Computed values

crystal	space group	case	theory	remark	result	experiment
CrTaO₄	Cmmm, No. 65	-1% (001) biaxial strain	DFT (PBE)	without LO-TO splitting	highest optical phonon frequency at Γ 784 cm-1	-
ordered CdSe₀.₂₅Te₀.₇₅	R3̄m, No. 166	-	DFT-LDA	-	density of states N(E) averaged over approximately EF ± 0.2 eV 0.383 states/eV per atom	-
MnP-type FeP	-	+2% (001) biaxial strain	DFT (PBEsol)	not the ground state	magnetic moment per atom 0.2 Bohr magnetons per atom	-
HfWTi₂O₈	P4̄m2, No. 115	-	DFT (PBEsol)	-	magnetic moment per atom 0.1 Bohr magnetons per atom	-
Mg3Cd4HgSe8	Pm	+1% biaxial strain in the (010) plane	DFT-LDA	-	a 7.358 Å; b lattice parameter 4.183 Å; c-axis lattice parameter 13.88 Å; ρ 5.268 g/cm3; nearest-neighbor distance averaged over all atoms 2.573 Å; minimum first-shell distance around Se 2.551 Å	-
Mn₂Zn₃Ga₂	Pnma, No. 62	-	DFT (PBE)	-	highest spin magnetic moment among all atomic sites 2.920 μ_B	-
PtCuAl₂	P2/m, No. 10	ε_biax = +3% in the (001) plane, all other strains zero	DFT (PBEsol)	-	nearest-neighbor distance averaged over all atoms 2.625 Å; minimum first-shell distance around Pt 2.625 Å; largest Pt–ligand distance in the first coordination shell 2.916 Å	-
hexagonal GaN	-	+2% (0001) biaxial strain	DFT (PBEsol)	-	atomic volume 12 Å³/atom	unstrained GaN (P63mc): volume 11.52 Å³/atom (diffraction)
FeBC	P6₃mc, No. 186	-	r2SCAN+rVV10	-	density of states N(E) averaged over approximately EF ± 0.2 eV 0.171 states/eV per atom; spin polarization P close to the Fermi level -48.23 %; highest spin magnetic moment among all atomic sites 2.904 μ_B	-
CaGe	Cmcm, No. 63	-	PET-OMat-S (machine-learned potential)	-	atomic volume 25 Å³/atom	-
SnGe₃SSe₃	Pm, No. 6	+3.6% strain applied along the [010] axis	rev-vdW-DF2	-	avg. transverse strain εT -1.410 %	-
Rb₂TeCl₃Br₃	R3m, No. 160	-	DFT (PBEsol)	-	ρ 3.728 g/cm3; nearest-neighbor distance averaged over all atoms 2.844 Å; a 7.428 Å; c-axis lattice parameter 18.03 Å; mean distance between the rubidium site and the 12 closest atoms 3.703 Å	-
MoCr₆Co	P6̄m2, No. 187	-	DFT (PBEsol)	-	ρ 8.219 g/cm3; nearest-neighbor distance averaged over all atoms 2.447 Å; a 5.053 Å; c-axis lattice parameter 4.265 Å; mean distance between the chromium site and the 12 closest atoms 2.553 Å	-
La₂FeAlO₆	P4/mmm, No. 123	-	DFT (PBE)	doubtful	magnetic moment per atom 0.2 Bohr magnetons per atom	-
8H-ZnS	-	+1.5% strain applied along the [0001] axis	DFT (PBE)	-	E_strained − E_unstrained 1.608 meV atom⁻¹; stress along the uniaxial loading direction (positive for tension) 1.703 GPa	-
sudburyite (PdSb)	P63/mmc	-	LAK	-	density of states N(E) averaged over approximately EF ± 0.2 eV 0.434 states/eV per atom	-
TaSbO₅	Cmmm, No. 65	external pressure of 5 GPa	DFT (PBE)	-	computed band gap Eg 0.6 eV	-
wurtzite AlP	-	+1.12% [112̄0]/[0001] shear strain	AM05	-	computed direct gap Eg,dir 2.291 eV	unstrained AlP (F-43m): smallest direct gap 3.62 eV (experimental value from Madelung's handbook)
CsLiTaNbO₆	R3m, No. 160	-	PW91	doubtful: it includes the strain energy of another functional's geometry	heat of formation -2.6 eV/atom	-
Ca2GaIn	Amm2	-	DFT (PBEsol)	-	ρ 4.099 g/cm3; nearest-neighbor distance averaged over all atoms 3.026 Å; a 4.639 Å; b lattice parameter 3.907 Å; c-axis lattice parameter 11.83 Å; mean distance between the indium site and the 2 closest atoms 2.881 Å	-
α-Li₃N	-	+0.5% strain applied along the [0001] axis	DFT (PBEsol)	doubtful	total (electronic + ionic) dielectric constant 11	unstrained Li3N (P6/mmm): static permittivity 10.5 (in the basal plane, infrared reflectivity)
CSi₂N₄	P2₁/m, No. 11	-	DFT-LDA	without LO-TO splitting	highest optical phonon frequency at Γ 1232 cm-1	-
Al2BN3	-	sheet, +1% biaxial strain in its plane	PBE+D3	-	valence band maximum below the vacuum level 5.4 eV	-
ordered Hf₀.₂₅Zr₀.₇₅C	Pm3̄m, No. 221	-	DFT (PBEsol)	-	density of states N(E) averaged over approximately EF ± 0.2 eV 0.145 states/eV per atom	-